DFT results

compound & symmetry & case & theory & remark & volume [Å³ per atom] & observed \\
\hline
intermetallic MnCoNi & P3m1 & - & DFT-PBEsol & doubtful & 10.1 & - \\
GeSe & Cmcm & - & DFT (LDA) & - & 21.0 & GeSe (Pnma): volume 22.91 Å³/atom (diffraction) \\
Ti2CN & R-3m & - & GFN1-xTB (tight binding) & - & 9.5 & - \\
rutile TiO$_{2}$ & - & under an applied pressure of 3 GPa & DFT-PBEsol & - & 10.2 & TiO2 (P42/mnm) at ambient pressure: volume 10.38 Å³/atom (diffraction) \\
ordered AlP$_{0.5}$As$_{0.5}$ & R3m & +0.5% (0001) biaxial strain & SevenNet-l3i5 (machine-learned potential) & - & 22.2 & - \\
hafnium niobium nitride HfNb$_{3}$N$_{4}$ & Imm2 & +1% (100) biaxial strain & DFT-r2SCAN & - & 11.0 & - \\
TiNbRu$_{4}$NiAl$_{3}$ & Amm2 & - & PET-OMat-S (machine-learned potential) & - & 14.1 & - \\
Ga$_{3}$Al$_{5}$N$_{3}$As$_{5}$ & Cm & +1.5% (100) biaxial strain & PET-OMat-S (machine-learned potential) & - & 19.4 & - \\
La2NiHfO6 & P4/mmm & - & MACE-MPA-0 (machine-learned potential) & - & 13.1 & - \\
W3NbGeSi7 & Cm & - & DFT-r2SCAN & - & 13.9 & - \\
manganese tantalum fluoride MnTaF$_{7}$ & P2$_{1}$/m & - & PBE+U & - & 13.8 & - \\
scandium silver chloride ScAgCl$_{4}$ & P2/m & - & PBE+D3(BJ) & - & 24.7 & - \\